Computed values

V2Cr3MoMn6 (space group I4mm) was studied in r²SCAN (remark: doubtful: the cells may be in different spin or electronic states, so their differences needn't come from the stated change), where its V/N equals 11.5 Å3/atom.
Within r²SCAN, orthorhombic InPd₄Sb₃ (space group Imm2, orthorhombic) is found to have a V/N of 20.4 Å3/atom.
CuFeS2 (space group I-42d) was studied in r²SCAN (remark: not the ground state; doubtful), where its V/N equals 16.3 Å3/atom. In experiments on CuFeS2 (I-42d), the volume is 18.22 Å³/atom (diffraction).
ZrTe2 (space group C2/m) was studied in MACE-MPA-0 (machine-learned potential), where its V/N equals 26.6 Å3/atom.
monoclinic Cr₄CP₃ (space group C2, monoclinic) was studied in r²SCAN, where its V/N equals 11.0 Å3/atom.
Within PET-OMAD-S (machine-learned potential), rhombohedral ZrTi₆Sn₄ (space group R-3m, rhombohedral) is found to have a V/N of 18.7 Å3/atom.
Within MACE-MPA-0 (machine-learned potential), monoclinic ZnHgSe₂ (space group Cm, monoclinic) is found to have a V/N of 27.1 Å3/atom.
Within r²SCAN+SOC, tetragonal TiPd₄ (space group I4/m, tetragonal) is found to have a V/N of 14.9 Å3/atom.
cubic BaCaMgMoO₆ (space group F-43m, cubic) was studied in r²SCANh, where its V/N equals 12.4 Å3/atom.
Within PBEsol, trigonal La₂Ir₆Zn (space group P-3m1, trigonal) is found to have a V/N of 18.0 Å3/atom.
orthorhombic Pb₄Se₃Te (space group Fmmm, orthorhombic) was studied in HSE06, where its V/N equals 30.7 Å3/atom.
Within PBEsol, rhombohedral Ga₄Al₂N₃P₃ (space group R3, rhombohedral) is found to have a V/N of 15.2 Å3/atom.
Within r²SCAN, CuNiAl3 (space group Cmcm) is found to have a V/N of 13.1 Å3/atom.
trigonal HfTiN₂ (space group P-3m1, trigonal) was studied in PET-MAD-S 1.6 (machine-learned potential), where its V/N equals 10.6 Å3/atom.
Sc4SbTe3 (space group Pmm2) was studied in HSE06, where its V/N equals 25.6 Å3/atom.
Within PET-MAD-S 1.6 (machine-learned potential), BaSr2Pd2 (space group Cmc21) is found to have a V/N of 34.3 Å3/atom.